trigonal Ga$_{3}$B$_{3}$As$_{4}$Bi$_{2}$ (space group P3m1), +1.5% uniaxial strain parallel to [11$\bar{2}$0]
functional: r2SCAN meta-GGA
atomic volume: 21 A^3/atom

cubic V$_{7}$Ge (space group Pm$\bar{3}$)
functional: MS-PBEl
atomic volume: 13 A^3/atom

tetragonal YRh$_{2}$InGe (space group P4/nmm)
functional: DFT (PBEsol)
atomic volume: 19 A^3/atom

monoclinic Al$_{5}$NAs$_{3}$Sb (space group Cm)
functional: r2SCAN meta-GGA
atomic volume: 22 A^3/atom

Ti5Mo4 (space group P-3m1), +2.4% biaxial strain in the (10-10) plane
functional: DFT (PBEsol)
atomic volume: 16 A^3/atom

hexagonal CaAgBi (space group P6$_{3}$mc), pressurized to 4 GPa
functional: r²SCAN+SOC
atomic volume: 25 A^3/atom

monoclinic Zr$_{3}$TiSe$_{2}$Te$_{6}$ (space group P2/m)
functional: rev-vdW-DF2
atomic volume: 28 A^3/atom

orthorhombic La$_{4}$Au$_{3}$Ag (space group Pmm2)
functional: HSEsol+SOC
atomic volume: 27 A^3/atom

D03 Cu$_{3}$Sn, pressurized to 4 GPa
functional: MACE-MPA-0 (machine-learned potential)
atomic volume: 14 A^3/atom
expt.: Cu3Sn (Cmcm) at ambient pressure: volume = 14.28 Å³/atom (293 K, diffraction)

rock-salt indium(III) arsenide (space group Fm$\bar{3}$m)
functional: TM
atomic volume: 22 A^3/atom
expt.: InAs (F-43m): volume = 27.79 Å³/atom (diffraction)

orthorhombic Fe$_{5}$Al$_{3}$ (space group Cmmm)
functional: DFT-LDA
atomic volume: 11 A^3/atom

1T-vanadium disulfide (space group P$\bar{3}$m1), pressurized to 4.5 GPa
functional: rev-vdW-DF2
atomic volume: 15 A^3/atom

ZrPd5Ga (space group P4/mmm), +1% uniaxial strain along [001]
functional: PET-OMat-S (machine-learned potential)
atomic volume: 17 A^3/atom

WSi2 (space group Pnma)
functional: DFT (PBEsol)
atomic volume: 14 A^3/atom
expt.: WSi2 (I4/mmm): volume = 13.48 Å³/atom (diffraction)

tetragonal LaFeIrSn$_{2}$ (space group I$\bar{4}$m2)
functional: DFT (PBEsol)
remark: not the ground state
atomic volume: 21 A^3/atom

tetragonal FeCo$_{2}$Rh (space group I4/mmm)
functional: DFT (PBEsol)
atomic volume: 12 A^3/atom

Zr2PtNiSi4 (space group Cmc21), +0.75% biaxial strain in the (001) plane
functional: PET-MAD-S 1.6 (machine-learned potential)
atomic volume: 16 A^3/atom

monoclinic Mn$_{3}$Pt$_{7}$ (space group C2/m), treated as non-magnetic
functional: r2SCAN meta-GGA
atomic volume: 14 A^3/atom

trigonal magnesium antimonate (space group P$\bar{3}$1m)
functional: HSE06 hybrid DFT
atomic volume: 12 A^3/atom
expt.: MgSb2O6 (P42/mnm): volume = 10.97 Å³/atom (diffraction)

As (space group Pm-3m)
functional: SCAN+rVV10
atomic volume: 19 A^3/atom
expt.: As (R-3m): volume = 21.30 Å³/atom (4 K, diffraction)

tetragonal Hg$_{2}$Be$_{5}$S$_{7}$ (space group I$\bar{4}$m2)
functional: SevenNet-0 (machine-learned potential)
atomic volume: 17 A^3/atom

trigonal AlGa$_{2}$N$_{3}$ (space group P$\bar{3}$m1)
functional: r²SCAN+D3(BJ)
atomic volume: 15 A^3/atom

tetragonal YLu$_{5}$Ru$_{4}$Ni$_{2}$ (space group I4/mmm)
functional: DFT (PBEsol)
atomic volume: 18 A^3/atom

rhombohedral Sb$_{2}$Se$_{2}$Te (space group R$\bar{3}$m), pressurized to 0.5 GPa
functional: r²SCAN+D3(BJ)
atomic volume: 28 A^3/atom
expt.: Sb2Se2Te (R3m) at ambient pressure: volume = 28.79 Å³/atom (diffraction)